First-principles data

formula, symmetry, system, theory, volume per atom [A^3/atom], experiment
InAl2Sb2As, "P3m1, trigonal", -, SevenNet-l3i5 (machine-learned potential), 30.1, -
TaWNi6, P-6m2, -1.6% biaxial strain in the (0001) plane, PET-OMat-S (machine-learned potential), 11.8, -
In3ClBr2, "P-6m2, hexagonal", -, r2SCAN, 34.5, -
SrZrO3, Amm2, -, PBE, 14.6, SrZrO3 (Pnma): volume 13.79 Å³/atom (diffraction)
NaNbO3 (sodium metaniobate), "R3m, rhombohedral", +1.6% uniaxial deformation along [0001], MACE-MPA-0+D3(BJ) (machine-learned potential), 12.9, unstrained NaNbO3 (Pbcm): volume 11.92 Å³/atom (diffraction)
In3P2As, P3m1, -, GFN1-xTB (tight binding), 27.0, -
IrNiSi4 (iridium nickel silicide), "R-3m, rhombohedral", under 2 GPa, PET-OMat-S (machine-learned potential), 14.3, -
WMoSSe3, P3m1, +2% uniaxial strain along [11-20], GFN1-xTB (tight binding), 19.0, -
intermetallic Li13Sn5, "P-3m1, trigonal", under 6 GPa, r²SCAN+D3(BJ)-ATM, 15.2, Li13Sn5 (P-3m1) at ambient pressure: volume 18.20 Å³/atom (diffraction)
ordered CdS0.75Se0.25, "Pmm2, orthorhombic", biaxially strained by +1.6% in the (001) plane, MACE-MPA-0 (machine-learned potential), 27.4, -
delta-titanium(II) hydride, "Fm-3m, cubic", +2.4% uniaxial deformation along [111], PBEsol, 7.0, unstrained TiH2 (Fm-3m): volume 7.25 Å³/atom (diffraction)
GeZr3O8, "P-4m2, tetragonal", -, PBEsol, 10.9, GeZr3O8 (I-42m): volume 10.91 Å³/atom (diffraction)